Ba3CaNi in Pm-3m, #221 by r2SCAN meta-GGA → reflectance (λ = 450 nm) 55 %, reflectance (λ = 550 nm) 58 %, reflectance (λ = 633 nm) 61 %, reflectance (λ = 650 nm) 62 %
SiO2 in I-43m, #217 by r2SCAN meta-GGA → K/μ 0.81, compressional wave velocity 5.40 km/s, speed of sound (transverse waves) 3.69 km/s, average acoustic velocity 4.02 km/s, TD 450 K, theoretical minimum κL 1.0 W/m-K; vs expt.: SiO2 (C2/c): mean speed of sound = 5.042 km/s (measured elastic constants); SiO2 (amorphous): transverse speed of sound = 3764 m/s (293 K); SiO2 (amorphous, vitreous silica): longitudinal speed of sound = 5850 m/s (ultrasonics); SiO2 (low quartz, P3121): Debye temperature = 574 K (from elastic constants, from averaged shear and compressional velocities)